Calculated properties

(11-20)-oriented Al1 Li1 S2 surface (space group P3m1), 9.4 Å thick layer by PBEsol+D3 -> CBM depth below vacuum 3.6 eV
Ba2ScSbO6 (space group P4/mmm) by HSE06 -> calculated largest eigenvalue gap in the neighborhood of the Fermi level 1.774 eV, calculated E_gap (HOMO-LUMO) 1.774 eV [lab value: Ba2ScSbO6 (Fm-3m): band gap 4.2 eV (powder, diffuse reflectance)]